| Formula | Symmetry | System | Theory | Remark | Result | measured |
|---|---|---|---|---|---|---|
| intermetallic Y₃AuZn₂Ga₃ | P6̄2m | - | LDA | doubtful: it includes the strain energy of another functional's geometry | energy of formation -0.6 eV/atom | - |
| Zn₃Cd₃S₂TeSe₃ | Pm | - | Stillinger-Weber (force field) | - | volume 25 Å³/atom | - |
| MgHgZn2SeS3 | Cm | - | r2SCANh+SOC | - | energy of mixing from MgHgZn2Se4 and MgHgZn2S4 in the Cm structure -7.168 meV/atom | - |
| gallium aluminum arsenide Ga₃AlAs₄ | P4̄m2 | Se_As (next to 2 Al and 2 Ga), 1 out of 16 | r2SCAN | - | lattice constant a 4.035 Å; lattice constant c 11.32 Å; mean distance from the doped site to its 4 nearest neighbours 2.560 Å; change in volume per atom 1.087 % | - |
| Ag₂SiAs₂(110) slab | I4̄2d | thickness t = 12.0 Å | PBEsol | - | electron affinity 4.1 eV | - |
| delafossite CuGaO2 | R-3m | Mo substituting for Ga, 14.3% Mo | GW (G0W0 from r2SCAN) | - | theoretical widest gap near the Fermi level 1.983 eV; theoretical gap between filled and empty levels 1.983 eV | undoped CuGaO2 (R-3m): band gap 2.55 eV (powder, optical absorption) |
| hafnium tantalum carbide HfTa₅C₆ | P3̄m1 | - | r2SCAN | - | lattice constant a 3.174 Å; lattice constant c 15.55 Å | - |
| FeCo2S4 | I41/amd | - | PBEsol | - | density of states within about 0.4 eV of the Fermi level 0.671 states/eV per atom | - |
| Ta2Mo | P-3m1 | neutral C interstitial, 36-atom cell | r2SCAN | - | largest shift of a host atom 0.375 Å | - |
| mercury zinc selenide HgZn₃Se₄ | P3m1 | (112̄0)-oriented surface, thickness t = 10.1 Å | r2SCAN | - | theoretical smallest direct gap 1.651 eV | - |
| intermetallic LaIrAl₆ | P4/mmm | - | PBEsol | - | density of states within about 0.4 eV of the Fermi level 0.329 states/eV per atom | - |
| rubidium scandium thallium chloride RbScTl₂Cl₆ | R3 | Zn_Tl (site 1 of 2), 25% Zn doping | PBEsol | - | net spin moment of the cell 1 μB; largest spin moment on one atom 0.305 μB | - |
| Ba2Pt3Cu | R-3m | - | PBEsol | - | elastic constant C33 165.9 GPa; elastic constant C44 28.68 GPa; Poisson's ratio (Hill average) 0.338; longitudinal speed of sound in a polycrystal 3.536 km/s; transverse speed of sound in a polycrystal 1.751 km/s; elastic Debye temperature 215.1 K | - |
| V3Mo3Sb2 | R32 | - | PET-OMAD-S (machine-learned potential) | - | shear modulus (Hill average) 109.9 GPa; Young's modulus (Hill average) 279.3 GPa; elastic constant C11 345.2 GPa; elastic constant C12 127.9 GPa; elastic constant C13 138.7 GPa; elastic constant C33 331.2 GPa | - |
| Pt₄S₄Se₃Te | Pm | neutral V_S (site 3 of 4), 24-atom supercell, referenced to the pure elements | MACE-MPA-0 (machine-learned potential) | doubtful: it includes the strain energy of another functional's geometry | defect formation energy 1.5 eV | - |
| intermetallic Pd₇Ag₅ | Pmm2 | Pt_Pd (site 1 of 5), 1 out of 21 | r2SCAN | - | lattice constant a 2.805 Å; lattice constant b 8.418 Å; lattice constant c 8.026 Å; mean distance from the doped site to its 12 nearest neighbours 2.820 Å; change in volume per atom 0.041 % | - |